| crystal | space group | system | theory | remark | highest phonon wavenumber at q = 0 (without LO–TO splitting) [cm⁻¹] | observed |
|---|---|---|---|---|---|---|
| lanthanum monoselenide | Fm-3m | keeping the LaS lattice | PBEsol | without LO-TO splitting | 226 | - |
| antifluorite potassium oxide | Fm-3m | -1.6% [111] uniaxial strain | LDA | without LO-TO splitting | 251 | - |
| Ag3NO4 | P-43n | - | SevenNet-l3i5 (machine-learned potential) | without LO-TO splitting | 766 | - |
| ordered In0.4Ga0.2Al0.4P | R3m | - | PBEsol | without LO-TO splitting | 450 | - |
| rutile titanium dioxide | P42/mnm | - | TPSS | without LO-TO splitting | 794 | highest zone-centre phonon = 826 cm⁻¹ (rutile, Raman) |
| YSn3 | Fm-3m | at 1 GPa | PBEsol | without LO-TO splitting | 112 | - |
| FePt2Ni | P-6m2 | - | SevenNet-l3i5 (machine-learned potential) | without LO-TO splitting | 227 | - |
| ordered Al0.25Ga0.75N | P3m1 | -2.25% uniaxial deformation along [11-20], cell otherwise fixed | GFN1-xTB (tight binding) | without LO-TO splitting | 533 | - |